Calculated properties

Compound	Space group	Theory	Result	experiment
MgB2O4	C2/c	r2SCAN	theoretical density 3.33 g cm⁻³; formation energy with respect to competing phases 34 meV per atom; cohesive energy 6.36 eV per atom	-
chalcopyrite ZnGeN2	-	r2SCAN	atomic volume 11.4 Å^3/atom	ZnGeN2 (Pna21): volume = 11.40 Å³/atom (diffraction)
wurtzite MgTe	-	r2SCAN	formation enthalpy -1.06 eV per atom	formation enthalpy = -208 kJ/mol (wurtzite (B4), 298 K)
LN-type ZnSnO3	-	HSE06	calculated electronic band gap 3.15 eV	band gap = 3.4 eV
CaRu2GeN (110)	Cmcm	r2SCAN	γ_surf 1.50 J/m^2	-
LaRu2Ge2	I4/mmm	r2SCAN	incompressibility 124 GPa	-
Fe3Ir8 (113)	C2/m	r2SCAN	γ_surf 2.31 J/m^2	-
O3-NaScO2	-	r2SCAN	calculated min. direct gap 5.24 eV	-
V2Si2O7	P-1	r2SCAN+U	modulus of elasticity in shear 80 GPa; elastic modulus 209 GPa	-
PbAl2O5	Cmcm	r2SCAN	total magnetic moment per atom 0.00 μB per atom	-
SrCeH4	P4/mmm	PBEsol	formation enthalpy -0.51 eV per atom	-
KAlTe2	I4/mcm	r2SCAN+rVV10	theoretical density 4.21 g cm⁻³; formation energy with respect to competing phases -84 meV per atom; cohesive energy 3.37 eV per atom	-